First-principles data

LDA gives tetragonal ZrGeO4 in I41/a, no. 88 a c33 of 354 GPa, a c44 of 82.2 GPa and a c66 of 97.7 GPa.

HSE06+D3 predicts that tetragonal Co2B in I4/mcm, no. 140 has a net magnetic moment μ of 0.0 Bohr magnetons per atom. In experiments on it, the net moment is 0.54 μB/atom (at a low temperature, by magnetometry, on a single crystal).

revPBE predicts that cerussite (PbCO3) in Pnma has a V/N of 15 Å³ per atom. In the lab, PbCO3 (Pnma) shows a volume of 13.54 Å³/atom (diffraction).

vdW-DF-cx gives orthorhombic CsGdZnTe3 in Cmcm, no. 63 a unit cell dimension a of 4.381 Å, a cell length b of 16.630 Å and a lattice parameter c of 11.621 Å. Experimentally, it has a = 4.416, b = 16.715, c = 11.699 Å (153 K, X-ray diffraction, on the paper's own axes).

r²SCAN+rVV10 predicts that C15 Laves phase CeIr2 has a unit cell dimension a of 7.555 Å. When it is measured, a = 7.571 Å (C15 Cu2Mg type).

LAK predicts that rocksalt CaS (remark: without LO-TO splitting) has a highest phonon wavenumber at q = 0 (without LO–TO splitting) of 227 cm-1. Experimentally, it has a highest zone-centre phonon of 229 cm⁻¹ (single crystal, infrared reflection).

mTASK gives monoclinic KSb in P21/c, no. 14 (on the r2SCAN+rVV10 structure) a calculated band gap E_g of 1.7 eV. In the lab, it shows a band gap of 0.9 eV.

AM05 gives Cs2Sb in Pnma (remark: it relaxed far from the starting structure) a unit cell dimension a of 16.474 Å, a cell length b of 6.516 Å and a lattice parameter c of 10.954 Å. In experiments on Cs2Sb (Pnma), a = 15.985, b = 6.319, c = 10.995 Å (diffraction, on the paper's own axes).

r²SCAN predicts that triclinic WOF4 in P-1, no. 2 has a V/N of 15 Å³ per atom. Experimentally, WOF4 (C2/m) has a volume of 14.86 Å³/atom (diffraction).

r²SCAN+D3 gives Cr2N in P-31m (remark: in its own antiferromagnetic order) a net magnetic moment μ of 0.0 Bohr magnetons per atom.

r²SCAN predicts that rocksalt MnO has a Mn spin moment of 4.17 μB. Measurements on MnO (Fm-3m) find an ordered moment of 4.58 μB (for Mn).

revTPSS predicts that tetragonal Be4B in P4/nmm, no. 129 has a V/N of 8 Å³ per atom. Experimentally, Be4B (P4/nmm) has a volume of 8.00 Å³/atom (diffraction).

RPBE predicts that orthorhombic ZnSb has a v_L of 3.58 km s⁻¹, a shear-wave speed of 2.10 km s⁻¹ and a Debye temperature (Θ_D) of 232 K. When it is measured, the longitudinal speed of sound is 4.088 km/s (polycrystal, 295 K, ultrasonic pulse-echo), the transverse speed of sound is 2.245 km/s (300 K, Hill average of the ultrasonic elastic constants of Balazyuk et al.) and the Debye temperature is 225 K (orthorhombic, 80 K).

MS2 predicts that AlB2-type MnB2 in P6/mmm, no. 191 has a V/N of 8 Å³ per atom. Experimentally, it has a volume of 7.92 Å³/atom (diffraction).

HSE06+D3 gives half-Heusler HfNiSn in F-43m, no. 216 a V/N of 18 Å³ per atom. As measured, HfNiSn (F-43m) has a volume of 18.76 Å³/atom (diffraction).

r²SCAN gives cubic Laves phase GdRh2 an atomization energy per atom of 5.69 eV atom⁻¹.